crystal, space group, case, method, remark, result, experimental value
Ge2SeTe, Cm, "neutral antisite tellurium on the selenium sublattice (Te_Se) (site 2 of 3), 36-atom cell", HSE06@PBE, "doubtful: the step to a band edge, which was taken from another method's bands, may not hold here", calculated largest energy gap near the Fermi level 0.684 eV; calculated highest occupied to lowest unoccupied eigenvalue gap 0.684 eV, -
BaPbSn2F8, -, 2D sheet, HSE03, -, calculated largest energy gap near the Fermi level 5.140 eV; calculated highest occupied to lowest unoccupied eigenvalue gap 5.140 eV, -
ScAlN2, Cm, "germanium substitutional on aluminum (Ge_Al) (site 3 of 3), 1 in 9", optB86b-vdW, -, calculated largest energy gap near the Fermi level 0.874 eV; calculated highest occupied to lowest unoccupied eigenvalue gap 0.000 eV, -
Al2O3, R-3, -, HSE06@PBE, -, calculated largest energy gap near the Fermi level 7.888 eV; calculated highest occupied to lowest unoccupied eigenvalue gap 7.888 eV, Al2O3 (phase not stated): band gap 8.7 eV
PbGeO3, C2/m, "neutral neon interstitial (Ne_i), 30-atom cell", HSE06, -, calculated largest energy gap near the Fermi level 2.259 eV; calculated highest occupied to lowest unoccupied eigenvalue gap 2.259 eV, "PbGeO3 (phase not stated): optical gap 3.94 eV (powder, nanostructure, flower-like microstructures of nanorods 100-300 nm wide, optical absorption edge)"
rhombohedral KNbO3, R3m, -, LDA, -, calculated largest energy gap near the Fermi level 2.345 eV; calculated highest occupied to lowest unoccupied eigenvalue gap 2.345 eV, -
In2PAs, P3m1, -, r2SCAN, -, calculated largest energy gap near the Fermi level 0.582 eV; calculated highest occupied to lowest unoccupied eigenvalue gap 0.582 eV, -
CdHgS2, R3m, -, r2SCAN, -, calculated largest energy gap near the Fermi level 0.497 eV; calculated highest occupied to lowest unoccupied eigenvalue gap 0.497 eV, -
SnSi5C6, P3m1, "indium substitutional on silicon (In_Si) (site 5 of 5), 1 in 15", RPBE, -, calculated largest energy gap near the Fermi level 1.334 eV; calculated highest occupied to lowest unoccupied eigenvalue gap 0.000 eV, -
HgZn3S4, P-4m2, "antimony substitutional on mercury (Sb_Hg), under +1.2% of biaxial strain in the (001) plane (on the ordered crystal's own axes), 1 in 4", r2SCAN, -, calculated largest energy gap near the Fermi level 1.263 eV; calculated highest occupied to lowest unoccupied eigenvalue gap 0.000 eV, -
LiSiNO, Pca2_1, -, PBE, -, calculated largest energy gap near the Fermi level 5.507 eV; calculated highest occupied to lowest unoccupied eigenvalue gap 5.507 eV, -
InGa5P2As4, P3m1, -, r2SCAN, -, calculated largest energy gap near the Fermi level 0.455 eV; calculated highest occupied to lowest unoccupied eigenvalue gap 0.455 eV, -
Al3P2As, P3m1, -, PBE, -, calculated largest energy gap near the Fermi level 1.374 eV; calculated highest occupied to lowest unoccupied eigenvalue gap 1.374 eV, -
MoSSe, P-6m2, under -0.75% of biaxial strain in the (0001) plane, GFN1-xTB (tight binding), -, calculated largest energy gap near the Fermi level 0.972 eV; calculated highest occupied to lowest unoccupied eigenvalue gap 0.972 eV, "MoSSe (Janus 1H monolayer, P3m1): optical gap 1.75 eV (monolayer, 77 K, photoluminescence)"
pyrite FeS2, Pa-3, -, LAK, -, calculated largest energy gap near the Fermi level 1.004 eV; calculated highest occupied to lowest unoccupied eigenvalue gap 1.004 eV, -
ZnGaPS, R3m, "neutral vacancy on the gallium sublattice (V_Ga), 28-atom cell", rSCAN, -, calculated largest energy gap near the Fermi level 1.281 eV; calculated highest occupied to lowest unoccupied eigenvalue gap 0.129 eV, -
GeSi2N4, I4_1/amd, -, LAK, -, calculated largest energy gap near the Fermi level 4.199 eV; calculated highest occupied to lowest unoccupied eigenvalue gap 4.199 eV, -
ZnSiN2, P3m1, "C substituting for N (next to 1 Si), 1 in 18", PBEsol, "doubtful: the moment doesn't fit the electron count, so bands are partly filled on this k-mesh", calculated largest energy gap near the Fermi level 0.313 eV; calculated highest occupied to lowest unoccupied eigenvalue gap 0.000 eV, -
Hf2GeSiO8, I-4, -, LDA+U, -, calculated largest energy gap near the Fermi level 4.385 eV; calculated highest occupied to lowest unoccupied eigenvalue gap 4.385 eV, -
Cd4Hg2S3Se3, P3m1, -, HSEsol, -, calculated largest energy gap near the Fermi level 0.793 eV; calculated highest occupied to lowest unoccupied eigenvalue gap 0.793 eV, -
InAl5N6, P3m1, "C substituting for N (site 4 of 6), 5.56% C", HSE06, -, calculated largest energy gap near the Fermi level 1.227 eV; calculated highest occupied to lowest unoccupied eigenvalue gap 0.000 eV; highest spin moment of any atom 0.299 μ_B, -
AlBNP, R3m, -, B3LYP, -, calculated largest energy gap near the Fermi level 2.339 eV; calculated highest occupied to lowest unoccupied eigenvalue gap 2.339 eV, -
ZnCdGeSiO6, R3, -, r2SCAN, -, calculated largest energy gap near the Fermi level 3.164 eV; calculated highest occupied to lowest unoccupied eigenvalue gap 3.164 eV, -
In2Ga3AlN6, P3m1, "P substituting for N (site 6 of 6), 1 in 24", GLLB-SC, -, calculated largest energy gap near the Fermi level 1.154 eV; calculated highest occupied to lowest unoccupied eigenvalue gap 1.154 eV, -